{"compound": "orthorhombic Al5 Ni3 Ru2", "space_group": "#65", "method": "LDA (VWN)", "calculated band gap E_g [eV]": 0.00}
{"compound": "rhombohedral Hf1 S8 Ti3", "space_group": "#166", "method": "HSE06", "calculated band gap E_g [eV]": 0.38}
{"compound": "monoclinic Cu8 Pt1 Ti2", "space_group": "#12", "method": "PBEsol", "calculated band gap E_g [eV]": 0.00}
{"compound": "hexagonal Ge2 Pd3 Si1 Ti3", "space_group": "#189", "method": "PBEsol", "calculated band gap E_g [eV]": 0.00}
{"compound": "rhombohedral calcium iridate", "space_group": "#148", "system": "(0001) face, slab thickness = 14.5 Å", "method": "HSE06", "calculated band gap E_g [eV]": 0.00, "measured": "bulk CaIrO3 (post-perovskite, Cmcm): band gap 0.34 eV (resistivity)"}
{"compound": "orthorhombic Ca2 Ge1 Pt2", "space_group": "#43", "method": "HSE12s", "calculated band gap E_g [eV]": 0.00}
{"compound": "tetragonal H2 Pd1 Rb2", "space_group": "#139", "system": "(001) face, slab thickness = 12.7 Å", "method": "HSE06", "calculated band gap E_g [eV]": 1.61}
{"compound": "monoclinic rhodium(III) bromide", "space_group": "#12", "method": "LDA", "calculated band gap E_g [eV]": 1.06}